First-principles data

- Zr2O3S (space group #25): PET-OMat-S (machine-learned potential) atomic volume 16.9 A^3/atom
- alpha-Pt2Si, +1% biaxial strain in the (001) plane: r2SCAN atomic volume 15.6 A^3/atom; vs experiment: unstrained Pt2Si (I4/mmm): volume 15.49 Å³/atom (diffraction)
- MoReTe4 (space group #187): rVV10 (remark: doubtful: the k-mesh, or the interpolation on it, may be too coarse) total density of states (TDOS) at EF 0.654 states/eV per atom, near-EF spin polarization 31.52 %
- MnBi (space group #194), +2.4% biaxial strain in the (0001) plane, other dimensions held: PBEsol mean distance to the closest neighbouring atom 2.838 Å, shortest center-to-vertex distance in the Mn coordination polyhedron 2.816 Å, longest Mn–X distance (X = first-shell neighbor) 2.861 Å
- Ga5As3Sb2 (space group Cm), -1.2% biaxial strain in the (001) plane: PBEsol atomic volume 24.5 A^3/atom
- RuNiSi4 (space group R-3m), at 10 GPa: PBEsol DOS near EF (about ±0.2 eV) 0.318 states/eV per atom
- Pb2ZrNbO6 (space group #160): PBEsol (remark: doubtful: it includes the strain energy of another functional's geometry) heat of formation -2.28 eV per atom
- HfSnSSe3 (space group #156): PBE+D3(BJ) atomic volume 24.4 A^3/atom
- ZrPtS4 (space group #10), -4.5% biaxial strain in the (100) plane: PBE+D3(BJ) calculated E_gap 0.25 eV
- B1 LiBr: GLLB-SC average electron effective mass 0.37 m0
- alpha-NaOH, +3% biaxial strain in the (001) plane: SCAN average electron effective mass 0.51 m0
- PdSnSb2 (space group #160), +1.5% shear strain between [11-20] and [1-100]: LAK calculated E_gap 0.00 eV
- rock-salt GaAs (space group #225): r2SCAN DOS near EF (about ±0.2 eV) 0.532 states/eV per atom, Fermi-surface average of vF 9.328 10⁵ m/s, energy relative to wurtzite 391.6 meV per atom
- CSi11 (space group Cm): LDA DOS near EF (about ±0.4 eV) 0.066 states/eV per atom
- PdAuSn2 (space group #164), +1.5% uniaxial strain along [0001]: PBE DOS near EF (about ±0.2 eV) 0.375 states/eV per atom, Fermi-surface average of vF 8.924 10⁵ m/s, energy difference ΔE with respect to the unstrained lattice 1.570 meV per atom, σ_uniaxial (tensile > 0) 1.293 GPa
- L12 Ni3Mn (space group Pm-3m), -1% biaxial strain in the (111) plane: PBEsol lattice parameter a 3.487 Å, theoretical density 9.046 g/cm3, mean distance to the closest neighbouring atom 2.453 Å, shortest center-to-vertex distance in the Ni coordination polyhedron 2.453 Å, longest Ni–X distance (X = first-shell neighbor) 2.479 Å, strain perpendicular to the (111) plane 0.534 %; vs experiment: unstrained Ni3Mn (Pm-3m): a = 3.593 Å (diffraction)
- ilmenite CdSnO3 (space group R-3): HSE06@PBE calculated E_gap 2.68 eV; vs experiment: band gap 3.07 eV (ilmenite)
- KLaTi2O6 (space group #25): PBE average electron effective mass 0.59 m0
- ordered SnS1.5Se0.5 (space group #8), at 6 GPa: LDA calculated minimum direct band gap 0.633 eV
- NbMoAl4 (space group #22), at 15 GPa: PBEsol DOS near EF (about ±0.2 eV) 0.752 states/eV per atom
- W3MoO12 (space group Cm), at 7.5 GPa: CHGNet 0.3.0 (machine-learned potential) atomic volume 13.9 A^3/atom
- La3Ta2N3O4 (space group #119): r2SCAN lattice parameter a 4.043 Å, c-axis length 20.75 Å, theoretical density 8.660 g/cm3, mean distance to the closest neighbouring atom 2.174 Å, shortest center-to-vertex distance in the O coordination polyhedron 2.028 Å, longest O–X distance (X = first-shell neighbor) 2.325 Å
- Cs2V2Sb2O7 (space group #164): PBE+U atomic volume 22.5 A^3/atom
- 2H-ZnS, +2% biaxial strain in the (0001) plane, other dimensions held: PBE0@PBE calculated minimum direct band gap 3.943 eV; vs experiment: unstrained ZnS (2H, P63mc): band gap 3.91 eV (2 K, gap at Gamma)